Simulation summary

[GFN1-xTB (tight binding)] MoTi2NbS8 (space group P-6m2, no. 187): volume = 16.9 Å³ per atom
[PBE+D3(BJ)] NaH2AlCO5 (space group Imma): volume = 9.9 Å³ per atom [expt.: volume = 9.84 Å³/atom (diffraction)]